DFT results

Al2ScN3 (I-4m2, No. 119)
functional: GAM
mean electron effective mass: 0.51 m_e

Sr2Ca2Zn2P2BiSb (Cm, No. 8)
functional: optB88-vdW
remark: doubtful: the gap is so narrow that the bands may be crossed or inverted
calculated band gap: 0.07 eV

AgCu3Nb2 (P-6m2, No. 187)
functional: DFT-HSE06
calculated band gap: 0.00 eV

NbSi3C4 (R3m, No. 160)
functional: DFT-PBEsol
lowest optical phonon at the zone centre (negative if imaginary): 40.71 cm⁻¹

potassium metagallate (P63/mmc, No. 194)
functional: LDA (VWN)
mean electron effective mass: 0.32 m_e

Y4MgSe7 (Cm, No. 8), +1% uniaxial strain along [010]
functional: DFT-PBEsol
energy relative to the unstrained cell: 0.820 meV/atom
uniaxial stress, positive in tension: 1.076 GPa

ZrS3 (P21/m), -1.5% uniaxial strain along [010]
functional: DFT (LDA)
volume: 19.3 Å³/atom

BaCu2InS4 (I222)
functional: HISS
density of states within about 0.2 eV of the Fermi level: 0.346 states/eV per atom

Cu4CaAs2 (R-3m, No. 166)
functional: DFT-r2SCAN
remark: without LO-TO splitting
highest zone-center phonon frequency: 211 cm-1

Si2CN4 (Aea2, No. 41), +1.5% shear strain between [001] and [100]
functional: DFT-PBEsol
energy relative to the unstrained cell: 0.752 meV/atom
shear stress: 1.204 GPa

Cd2Be2SeS3 (Pm, No. 6)
functional: GLLB-SC
mean electron effective mass: 0.27 m_e

MoPAs (Cmc21, No. 36), -2.25% biaxial strain in the (001) plane, other dimensions held
functional: DFT-PBEsol
density of states within about 0.2 eV of the Fermi level: 0.158 states/eV per atom
energy relative to the unstrained cell: 22.05 meV/atom
mean in-plane stress, positive in tension: -10.74 GPa

ReV2 (P-3m1, No. 164)
functional: DFT-PBEsol
elastic constant C13: 217.8 GPa
elastic constant C33: 375.9 GPa
elastic constant C44: 123.8 GPa
Drude plasma energy (mean over directions): 6.349 eV
Drude plasma energy (in the basal plane): 6.105 eV
Drude plasma energy (along c): 6.810 eV

Ge7S2Se2Te3 (C2/m, No. 12)
functional: DFT-r2SCAN
lowest optical phonon at the zone centre (negative if imaginary): -141.8 cm⁻¹

Al2Mo3Ru3 (R32, No. 155)
functional: DFT-PBEsol
calculated band gap: 0.00 eV

CdCa2H6 (Fm-3m, No. 225)
functional: DFT-r2SCAN
volume: 11.2 Å³/atom

MoRb2Cl4Br2 (I4/mmm, No. 139)
functional: DFT (LDA)
formation energy: -1.56 eV/atom

Al4NPAs2 (P-42m, No. 111)
functional: DFT-HSE06
remark: without LO-TO splitting
highest zone-center phonon frequency: 511 cm-1

CuAgSb2 (Amm2, No. 38)
functional: PET-OMat-S (machine-learned potential)
formation energy: 0.11 eV/atom

AgHg2AlO4 (I-42m)
functional: DFT-HSE06
remark: doubtful
calculated smallest direct gap: 0.800 eV

InPd7 (I4/mmm, No. 139)
functional: MS-B86bl
volume: 15.3 Å³/atom

sodium azide (I4/mcm, No. 140)
functional: optPBE-vdW
bulk modulus: 34 GPa
measured: NaN3 (C2/m): bulk modulus 17.56 GPa (equation of state)

Ba2SeH2 (I4/mmm, No. 139)
functional: DFT-HSE06
density: 4.884 g/cm³
mean distance to the nearest neighbour: 2.804 Å
lattice constant a: 4.182 Å
lattice constant c: 13.82 Å
mean distance from the Ba site to its 4 nearest neighbours: 2.633 Å

Ca2Co3Au (R-3m)
functional: DFT-HSE06
lowest optical phonon at the zone centre (negative if imaginary): 97.86 cm⁻¹